First-principles data

According to PW91, an epsilon-Cu3Sb(100) slab (6.4 Å film) has a D(E) averaged from about 0.2 eV below to about 0.2 eV above E_F of 0.239 states/eV per atom.
At the PBEsol level, ZrTi3CrN5 (space group I4mm, #107) shows a D(E) averaged from about 0.2 eV below to about 0.2 eV above E_F of 0.366 states/eV per atom, a spin polarisation near the Fermi level of -11.54 % and a largest local magnetic moment (spin contribution) of 1.992 Bohr magnetons.
At the PBE level, a NiMnSeTe(11-20) slab (space group P3m1, #156) (3.9 Å film) (remark: doubtful) shows a D(E) averaged from about 0.2 eV below to about 0.2 eV above E_F of 0.639 states/eV per atom, a spin polarisation near the Fermi level of 78.21 % and a largest local magnetic moment (spin contribution) of 3.609 Bohr magnetons.
According to PBEsol, a MoSi2-type AlCr2(100) slab (7.3 Å film) (remark: doubtful) has a D(E) averaged from about 0.2 eV below to about 0.2 eV above E_F of 1.244 states/eV per atom.
At the PBE level, PdCoFe2 (space group P4/mmm, #123) shows a D(E) averaged from about 0.2 eV below to about 0.2 eV above E_F of 0.729 states/eV per atom, an average Fermi velocity of 3.308 10⁵ m/s, a spin polarisation near the Fermi level of -60.09 %, a G_Hill of 72.24 GPa, an E_VRH of 190.4 GPa and an elastic tensor component C11 of 277.3 GPa.
According to PBEsol, Nb3ZrC2N2 (space group P3m1, #156) has a D(E) averaged from about 0.2 eV below to about 0.2 eV above E_F of 0.393 states/eV per atom, a G_Hill of 153.8 GPa, an E_VRH of 394.8 GPa, an elastic tensor component C11 of 547.0 GPa, an elastic tensor component C12 of 177.8 GPa and an elastic tensor component C13 of 175.6 GPa.
According to PBE, a NiCdO2(11-20) slab (space group P3m1, #156) (4.9 Å film) has a D(E) averaged from about 0.2 eV below to about 0.2 eV above E_F of 0.405 states/eV per atom, a spin polarisation near the Fermi level of -98.57 % and a largest local magnetic moment (spin contribution) of 1.608 Bohr magnetons.
At the r2SCAN+D3(BJ) level, C54 TiSi2 shows a D(E) averaged from about 0.2 eV below to about 0.2 eV above E_F of 0.336 states/eV per atom.
At the PBE level, the (001) surface of Ag (space group Fm-3m) (12.4 Å film) shows a D(E) averaged from about 0.2 eV below to about 0.2 eV above E_F of 0.275 states/eV per atom.
At the PBEsol level, a MoWC(11-20) slab (space group P3m1, #156) (6.1 Å film) shows a D(E) averaged from about 0.2 eV below to about 0.2 eV above E_F of 0.828 states/eV per atom.
At the WC level, the (110) surface of Hf2RuNi (space group P4/mmm) (6.7 Å film) shows a D(E) averaged from about 0.2 eV below to about 0.2 eV above E_F of 0.669 states/eV per atom.
According to LDA, HfSTe (space group P3m1, #156) has a D(E) averaged from about 0.2 eV below to about 0.2 eV above E_F of 0.238 states/eV per atom and an average Fermi velocity of 4.003 10⁵ m/s.
According to PBE, a (110) film of AuIn (about 8 Å thick, with Ni for the outermost Au) (remark: doubtful) has a D(E) averaged from about 0.2 eV below to about 0.2 eV above E_F of 0.607 states/eV per atom.
At the RPBE level, a (11-20) surface slab of Al3Ag (about 10 Å thick, with Hg for the outermost Ag) shows a D(E) averaged from about 0.2 eV below to about 0.2 eV above E_F of 0.444 states/eV per atom.
According to LDA, the (111) surface of Pd (space group Fm-3m) (9.0 Å film) has a D(E) averaged from about 0.2 eV below to about 0.2 eV above E_F of 2.183 states/eV per atom.
According to r2SCAN+rVV10, a rock-salt ZrN(001) slab (11.4 Å film) has a D(E) averaged from about 0.2 eV below to about 0.2 eV above E_F of 0.340 states/eV per atom.
At the PBE level, PtTaSi2 (space group Pmn21, #31) shows a D(E) averaged from about 0.2 eV below to about 0.2 eV above E_F of 0.649 states/eV per atom.
According to PBEsol, a B2 MoW(110) slab (6.7 Å film) (remark: doubtful: the k-mesh, or the interpolation on it, may be too coarse) has a D(E) averaged from about 0.2 eV below to about 0.2 eV above E_F of 0.836 states/eV per atom.
At the PBE level, an AlRuTi2(110) slab (space group P4/mmm, #123) (8.8 Å film) shows a D(E) averaged from about 0.2 eV below to about 0.2 eV above E_F of 0.893 states/eV per atom.
At the optB88-vdW level, the (111) surface of delta-TiH2 (space group Fm-3m) (7.7 Å film) shows a D(E) averaged from about 0.2 eV below to about 0.2 eV above E_F of 0.757 states/eV per atom.
According to vdW-DF, the (110) surface of TiTaGe2Si2 (space group F222) (8.4 Å film) has a D(E) averaged from about 0.2 eV below to about 0.2 eV above E_F of 0.608 states/eV per atom.
At the PBE level, a TiHf2CN2(001) slab (space group I4/mmm, #139) (20.6 Å film) shows a D(E) averaged from about 0.2 eV below to about 0.2 eV above E_F of 0.281 states/eV per atom.
At the r2SCAN level, a SnNiAu(001) slab (space group I4/mmm, #139) (6.3 Å film) shows a D(E) averaged from about 0.2 eV below to about 0.2 eV above E_F of 0.716 states/eV per atom.
Experiment gives FeNi (alloy, Fm-3m) an ordered moment of 2.6 μB (for Fe, neutron diffuse scattering). According to PBEsol, FeNi (space group P-6m2, #187) has a D(E) averaged from about 0.2 eV below to about 0.2 eV above E_F of 0.931 states/eV per atom, an average Fermi velocity of 3.171 10⁵ m/s, a spin polarisation near the Fermi level of -43.01 % and a largest local magnetic moment (spin contribution) of 2.366 Bohr magnetons.